DFT results

When Ba2Br6Zn (space group Fm-3m, cubic) is calculated with r2SCAN, the formation energy is -1.94 eV/atom.
When Li2MgPb3 (space group P4/mmm, tetragonal) is calculated with r2SCAN, the formation energy is -0.24 eV/atom.
When BaO3Te (space group C2/c, monoclinic) is calculated with r2SCAN, the formation energy is -2.09 eV/atom.
When Ga2PSb (space group P-4m2, tetragonal) is calculated with HSE06, the formation energy is -0.31 eV/atom.
We ran rev-vdW-DF2 on CaLiN (space group P4/nmm, tetragonal) and found that its formation energy is -0.72 eV/atom. When CaLiN (Pnma) is measured, the formation enthalpy is -217 kJ/mol (powder, high-temperature oxide melt drop solution calorimetry).
We ran r2SCAN on Al2AuLi (space group Fm-3m, cubic) and found that its formation energy is -0.38 eV/atom.
When Pt3Si2Sr (space group P6/mmm, hexagonal) is calculated with r2SCAN, the formation energy is -0.89 eV/atom.
When BiSn2Te2 (space group R3m, rhombohedral) is calculated with r2SCAN, the formation energy is -0.07 eV/atom.